First-principles data

The (100) surface plane of La2NTe (space group P4/nmm) (9.4 Å film) was studied in WC, where its density of states within about 0.2 eV of the Fermi level equals 0.540 states/eV per atom.
Ti3Pd2PtIn3 (space group P-62m) was studied in LDA, where its density of states within about 0.4 eV of the Fermi level equals 0.718 states/eV per atom and its largest spin moment on one atom equals 0.000 μB.
Within MS-B86bl, the (001) surface plane of Zr2Ti2C3 (space group C2/m) (15.8 Å film) is found to have a density of states within about 0.2 eV of the Fermi level of 0.582 states/eV per atom.
Measurements on Fe (Im-3m) find an ordered moment of 2.2 μB (for Fe, by neutron scattering). bcc Fe (space group Im-3m) was studied in PBEsol, where its density of states within about 0.4 eV of the Fermi level equals 0.915 states/eV per atom, its spin polarisation near the Fermi level equals 36.50 % and its largest spin moment on one atom equals 2.187 μB.
The (110) surface plane of AgCu2Al (space group P4mm) (10.9 Å film) was studied in r2SCAN+D3(BJ)+SOC, where its density of states within about 0.2 eV of the Fermi level equals 0.328 states/eV per atom.
Within rMS-RPBEl, the (110) surface of La2ScZn (space group P4mm) (10.0 Å film) is found to have a density of states within about 0.2 eV of the Fermi level of 1.205 states/eV per atom.
Pt4Cd3Al (space group Fmmm) was studied in HSE06, where its density of states within about 0.4 eV of the Fermi level equals 0.206 states/eV per atom.
A nanosheet of ZrSnS2Se2 (space group Pmn21) (1 layer) was studied in HISS (remark: doubtful), where its ionization energy equals 7.00 eV.